Simulation summary

| Formula | Space group | Case | measured | Theory | Remark | Volume per atom [A^3/atom] |
|---|---|---|---|---|---|---|
| La7In | Fm-3m | +3% uniaxial strain along [110] | - | AM05 | - | 33.2 |
| tetragonal InGa2Al2P5 | I-4m2, tetragonal | - | - | PET-OMAD-S (machine-learned potential) | - | 21.2 |
| hexagonal Na2Zn2PAs | P-6m2, hexagonal | - | - | GGA-PBEsol | - | 20.6 |
| orthorhombic Nb3VC2N2 | Pmm2, orthorhombic | - | - | r²SCAN | - | 10.6 |
| tetragonal CdHgSe2 | P4/mmm, tetragonal | - | - | HSEsol | - | 22.4 |
| orthorhombic In4AuSb5 | Imm2, orthorhombic | - | - | PET-OMAD-S (machine-learned potential) | - | 33.3 |
| monoclinic Sc2TiNbO7 | Cm, monoclinic | - | - | PET-OMat-S (machine-learned potential) | - | 13.9 |
| tetragonal MgIrGa | I4mm, tetragonal | - | - | LDA | - | 14.6 |
| BAsO4 | F-43m | - | BAsO4 (P3121): volume = 10.25 Å³/atom (diffraction) | GGA-PBEsol | - | 15.6 |
| monoclinic In2Ga2AsSb3 | Pm, monoclinic | - | - | r²SCAN | - | 30.3 |
| triclinic HfTeSe2S2 | P-1, triclinic | - | - | r²SCAN+D3(BJ) | - | 25.2 |
| rhombohedral LiIrAs2O6 | R3, rhombohedral | - | - | LDA | doubtful: it relaxed to a cell whose proportions differ from the given one's by over 8% | 10.9 |
| trigonal Hf2ZrS4Se2 | P3m1, trigonal | - | - | MACE-MPA-0+D3(BJ) (machine-learned potential) | - | 22.5 |
| orthorhombic Ag2HgGeSe2Te2 | Fmm2, orthorhombic | +3% uniaxial strain along [100] | - | SG4 | - | 28.7 |
| B2 NiMn | Pm-3m | +1.5% uniaxial strain along [001] | unstrained NiMn (Pm-3m): volume = 13.23 Å³/atom (diffraction) | LAK | - | 13.3 |
| tetragonal Sc3ZnGa2 | P4/mmm, tetragonal | - | - | r²SCAN | - | 18.5 |
| rhombohedral Sb2S2Se | R-3m, rhombohedral | - | - | r²SCAN+rVV10 | - | 25.3 |
| cubic RbNa2Bi | Fm-3m, cubic | - | - | LDA | - | 29.6 |
| Nb3Sb | Pm-3n | - | volume = 18.24 Å³/atom (diffraction) | PET-MAD-S 1.6 (machine-learned potential) | - | 18.5 |
| rhombohedral CdNiC2O6 | R-3, rhombohedral | -1% biaxial strain in the (0001) plane | - | r²SCAN+rVV10 | - | 9.9 |
| La5SbP4 | Immm | - | - | r²SCAN+SOC | - | 29.4 |
| tetragonal C3Si5 | I-42m, tetragonal | - | - | r²SCAN | - | 12.4 |
| tetragonal MgCd2Sn2Te5 | I-4m2, tetragonal | - | - | GGA-PBEsol | - | 37.6 |
| tetragonal Ti6ReMoNi4 | I4/mmm, tetragonal | - | - | r²SCAN+rVV10 | - | 13.9 |
| tetragonal Zn2GeSiAs4 | I-42m, tetragonal | - | - | HISS | - | 21.7 |
| monoclinic Sb2O3 | P2_1/c, monoclinic | -2.4% biaxial strain in the (010) plane | unstrained Sb2O3 (Fd-3m): volume = 17.34 Å³/atom (diffraction) | r²SCAN+D3(BJ) | doubtful: it relaxed to a cell whose proportions differ from the given one's by over 8% | 17.4 |
| orthorhombic LaYCo | Immm, orthorhombic | +1.6% uniaxial strain along [100] | - | HSE | - | 26.4 |
| Heusler NbRu2Al | - | +1.5% uniaxial strain along [111] | unstrained NbRu2Al (Fm-3m): volume = 14.43 Å³/atom (diffraction) | GGA-PBEsol | - | 14.5 |
| Si6C3Sn2Ge | Fmm2 | - | - | HSE | - | 17.7 |
| orthorhombic LaYPt2 | Amm2, orthorhombic | - | - | GGA-PBEsol | - | 22.9 |
| tetragonal Cs2K2Mg4Sb3As | I4mm, tetragonal | - | - | r²SCAN | - | 33.7 |
| orthorhombic BiSbS2O2 | Cmcm, orthorhombic | - | - | GGA-PBEsol | - | 17.9 |